Y3IrO6 (R-3) / r2SCAN / modulus of rigidity: 37 GPa / Young's modulus: 99 GPa
spinel Zr3N4 / r2SCAN / modulus of rigidity: 91 GPa / Young's modulus: 239 GPa; vs experimental value: Zr3N4 (Pnma): Young's modulus = 171.5 GPa (film, mean of five paired hardness and modulus readings)